Calculated properties

LaBiS₃ (Pnma) | HSE06+D3 | theoretical minimum direct energy gap 1.86 eV | crystal density 6.37 g/cc | energy above the convex hull of competing phases 14 meV atom⁻¹
Hg₃(AsO₄)Cl (P2₁3) | r2SCAN meta-GGA | V/N 16.8 Å³/atom; vs experimental value: volume = 16.45 Å³/atom (diffraction)
MgAl₂B₆ (P6/mmm), spin-restricted | DFT (PBE) | bulk elastic modulus 179 GPa
RbOs₂P₂ (I4/mmm) | r2SCAN+rVV10 | V/N 20.9 Å³/atom
SrAuAl2Ge (I4mm) | r2SCAN meta-GGA | theoretical E_gap 0.00 eV
VMnB2 (P21/m) | r2SCAN meta-GGA | total magnetic moment per atom 0.00 μB/atom
CsAgFe₂Te₄ (P2) | r2SCAN+rVV10 | crystal density 4.95 g/cc | energy above the convex hull of competing phases 53 meV atom⁻¹ | cohesive energy per atom 3.33 eV atom⁻¹
Ba₃TaSe₅ (P6₃/mcm) | r2SCAN meta-GGA | total magnetic moment per atom 0.09 μB/atom
Cs₂Au₃S₂F (R3̄m) | DFT (PBE) | crystal density 5.93 g/cc | energy above the convex hull of competing phases 130 meV atom⁻¹ | cohesive energy per atom 3.15 eV atom⁻¹
AgErSe₂ (P2₁2₁2₁) | HSE06 hybrid DFT (remark: 4f levels left out) | theoretical minimum direct energy gap 2.01 eV
Ga₃IrSe₃ (Pmn2₁) | r2SCAN+rVV10 | bulk elastic modulus 89 GPa
CsMgScTeSe2 (Cmcm) | r2SCAN+rVV10 | formation energy per atom -1.55 eV atom⁻¹